rutile-type SiO2; PBE0@PBE; computed widest DOS gap near the Fermi level EF 7.900 eV; computed E_gap (HOMO-LUMO) 7.900 eV; vs expt.: optical gap 8.75 eV (single crystal, 290 K, optical absorption threshold)
CaCu5-type LaCu5, hafnium atom occupying a lanthanum lattice site (HfLa), 25% Hf; DFT (PBEsol); N(E) within ~0.4 eV of EF 0.599 states/eV per atom
Li, slab model of the (110) surface, about 10 Å thick; DFT (PBEsol); E_vac − EF 3.32 eV
InP, (110) surface, 12.6 Å film; PBE+D3(BJ); electron affinity χ 4.20 eV; vs expt.: electron affinity 4.4 eV ((110) face, derived from the photoelectric threshold)
rhombohedral perovskite BiAlO3, (11-20) surface, 10.8 Å film; DFT (PBEsol) (remark: doubtful: it includes the strain energy of another functional's geometry); surface energy per unit area 1.57 J m⁻²
GaP, neutral hydrogen at an interstitial site (H(i)), 32-atom cell; DFT (PBE); largest displacement of a host atom 0.508 Å
HfTa2NbO8 [Imm2]; DFT (PBEsol); N(E) within ~0.4 eV of EF 0.385 states/eV per atom
VSnSe4 [P2/m]; r²SCAN+rVV10; N(E) within ~0.2 eV of EF 0.534 states/eV per atom; electron spin polarization in an energy window around EF 61.79 %; highest spin moment of any atom 1.464 μ_B
PtNi6 [C2/m], (100) surface, 14.9 Å film; DFT (LDA); E_vac − EF 5.09 eV
Pd, (001) surface, 17.4 Å film; DFT (PBEsol); N(E) within ~0.2 eV of EF 2.164 states/eV per atom
PdNiGe [P4/nmm], neutral palladium vacancy (VPd), 24-atom cell, from the pure elements; DFT (LDA) (remark: doubtful: it includes the strain energy of another functional's geometry); defect formation energy 1.72 eV
ZrSb, slab model of the (001) surface, about 8 Å thick, with Pb for the outermost Sb; DFT (PBEsol); average distance from each atom to its closest neighbor 2.906 Å; thickness d from the bottommost to the topmost atom 7.009 Å; minimum distance d_min from a substitution site to any atom in the rest of the slab 2.960 Å